1. monoclinic ordered Hf₁.₅Zr₁.₅O in C2: DFT-PBE average volume per atom 17.8 Å³ per atom
2. rhombohedral ordered ScI₁.₅Br₁.₅ in R3: PBE+D3(BJ) average volume per atom 33.7 Å³ per atom
3. α-MnTe, +0.8% equibiaxial strain in (0001): DFT (LDA) average volume per atom 18.5 Å³ per atom; vs measured: unstrained MnTe (P63/mmc): volume 25.25 Å³/atom (diffraction)
4. hexagonal Lu₂Si₃O₉ in P6₃/mcm: MACE-MPA-0 (machine-learned potential) average volume per atom 13.0 Å³ per atom